Computed values

crystal & space group & method & calculated bandgap [eV] & measured \\
\hline
Bi2Ir3AsS3 & C2 & hybrid DFT (HSE06) & 1.31 & - \\
RbNaVSe3 & C2/c & hybrid DFT (HSE06) & 1.32 & - \\
Y₂Co₉Ni₆Cu₂ & R3̄m & DFT (r2SCAN) & 0.00 & - \\
RaSi₂O₃S₂ & Cmc2₁ & hybrid DFT (HSE06) & 4.66 & - \\
RuRh₃Pd₆ & P3m1 & DFT (PBE) & 0.00 & - \\
CaBe2Se3 & Cmc21 & hybrid DFT (HSE06) & 3.30 & - \\
LiTeOF₅ & C2/m & DD-r²SCANH with spin-orbit coupling & 8.48 & - \\
Cs3Ru4P5 & C2/m & DFT (r2SCAN) & 0.00 & - \\
PbO & R3m & HSE06+D3 & 0.88 & PbO (phase not stated): band gap 2.8 eV \\
Pb3(AsO4)2 & Cm & DFT (PBE) & 3.13 & - \\
Pb3TiO6 & R3 & hybrid DFT (HSE06) & 2.91 & - \\
monoclinic NaSbS₂ & - & DD-r²SCANH with spin-orbit coupling & 1.79 & band gap 1.73 eV (monoclinic, powder, 300 K, UV-Vis diffuse reflectance) \\